First-principles data

According to GGA-PBE, Sr$_3$Ca$_4$La (space group No. 229) has a density of states within about 0.4 eV of the Fermi energy of 1.337 states/eV per atom, a Voigt–Reuss–Hill shear modulus of 10.30 GPa, a Young's modulus E in the Hill approximation of 26.15 GPa and an enthalpy of mixing ΔH$_{mix}$ from the Pm$\bar{3}$m end members SrCa and CaLa of 14.71 meV per atom.
According to GGA-PBE, Zn$_\text{In}$ in InAlO$_3$ (space group No. 155) (1 in 8) has a computed widest band gap in the vicinity of the Fermi level of 2.381 eV and a computed gap between the highest occupied and lowest unoccupied levels of 0.000 eV.
At the GGA-PBEsol level, the (010) surface plane of Ta$_2$O$_5$ (space group No. 65) (19.5 Å film) shows a surface energy γ of 0.74 J/m^2.
At the r²SCAN level, the (110) surface of Fe2CoMn (space group P4/mmm) (5.9 Å film) shows an E$_{vac}$ − E$_F$ of 4.77 eV.
At the GGA-PBEsol level, neutral Va$_\text{Ge}$ (4-fold site) in Ge$_3$Si$_3$N$_8$ (space group No. 44) (28-atom cell, from the pure elements) (remark: doubtful: it includes the strain energy of another functional's geometry) shows an energy of formation of 8.05 eV.
According to GGA-PBEsol, the (110) surface of L10 NiFe (space group P4/mmm) (7.0 Å film) has a net spin moment of 1.67 μB per atom.
At the MS2 level, neutral Va$_\text{O}$ (4-fold site) in SnSiO$_4$ (space group No. 65) (24-atom cell, from the pure elements) (remark: doubtful: it includes the strain energy of another functional's geometry) shows an energy of formation of 3.97 eV.
At the r²SCAN level, Mn$_\text{Mg}$ (site 3 of 3) in Mg$_5$Se$_2$Te$_3$ (space group No. 12) (1 in 15) shows an a-axis lattice constant of 7.046 Å, a unit cell dimension b of 4.068 Å, a lattice parameter c of 16.78 Å, an avg. dopant–NN distance (6 neighbors) of 2.854 Å and a per-atom volume change ΔV/V$_0$ of -0.214 %.
As measured, TiO2 (P42/mnm) has a volume of 10.41 Å³/atom (diffraction). According to GGA-PBE, rutile TiO2 (space group P42/mnm) has a cell volume per atom of 10.7 Å³/atom.
At the GGA-PBEsol level, the (110) surface of B2 TiZn (space group Pm-3m) (8.8 Å film) shows an E$_{vac}$ − E$_F$ of 4.67 eV.
At the GGA-PBE level, a (110) slab of Mo (about 9 Å thick, with Ti for the outermost Mo) shows a density of states within about 0.2 eV of the Fermi energy of 1.564 states/eV per atom.
According to GGA-PBEsol, a (001) slab of ZrGeO$_4$ (about 10 Å thick) has an ionization potential (IP) of 7.52 eV.
At the optB86b-vdW level, the (100) surface of SrPd2As2 (space group P4/nmm) (4.5 Å film) shows a density of states within about 0.2 eV of the Fermi energy of 0.743 states/eV per atom.
At the PET-MAD-S 1.6 (machine-learned potential) level, Ag3Br2I (space group I4/mmm) shows a lowest Γ-point phonon frequency excluding acoustic modes (imaginary reported as negative) of 12.30 1/cm.
At the PET-MAD-S 1.6 (machine-learned potential) level, Cs$_2$SnI$_6$ (space group No. 225) shows a ΔE$_f$ of -1.24 eV per atom.
According to LDA, Ti$_3$CN$_2$ (space group No. 164) has a density of states within about 0.2 eV of the Fermi energy of 0.367 states/eV per atom.
At the LDA level, the (110) surface plane of IrPtGeSi (space group No. 26) (9.3 Å film) shows a density of states within about 0.2 eV of the Fermi energy of 0.446 states/eV per atom.
According to GFN1-xTB (tight binding), AlGa$_3$PAs$_2$Sb (space group No. 8) has a cell volume per atom of 24.1 Å³/atom.
At the GGA-PBEsol level, Sr$_2$HfTiO$_6$ (space group No. 38) shows an a-axis lattice constant of 7.916 Å, a unit cell dimension b of 5.702 Å, a lattice parameter c of 5.757 Å, a crystallographic density D$_x$ of 6.360 g/cm3, an average nearest-neighbor distance ⟨d$_{NN}$⟩ of 2.062 Å and an average nearest-neighbor distance around Hf (CN = 6) of 2.041 Å.
At the r²SCAN level, Cu$_\text{Rh}$ in Ru$_3$RhAl$_4$ (space group No. 229) (1 in 4) shows an a-axis lattice constant of 5.956 Å, an avg. dopant–NN distance (8 neighbors) of 2.614 Å and a per-atom volume change ΔV/V$_0$ of -0.167 %.
At the GGA-PBEsol level, Cl$_\text{Se}$ (next to 4 Cd and 2 Mg) in Mg$_2$SnCdSe$_4$ (space group No. 123) (6.25% Cl) shows an a-axis lattice constant of 4.019 Å, a lattice parameter c of 11.24 Å, an avg. dopant–NN distance (6 neighbors) of 2.889 Å and a per-atom volume change ΔV/V$_0$ of 0.390 %.
At the LDA level, a two-dimensional crystal of C shows an E$_{vac}$ − E$_F$ of 4.44 eV.
At the GGA-PBEsol level, a two-dimensional crystal of ZrSeTe shows a density of states within about 0.4 eV of the Fermi energy of 0.256 states/eV per atom.
At the r²SCAN level, the (010) surface plane of Ga$_3$PAs$_2$ (space group No. 44) (12.0 Å film) shows a computed minimum direct energy gap of 1.578 eV.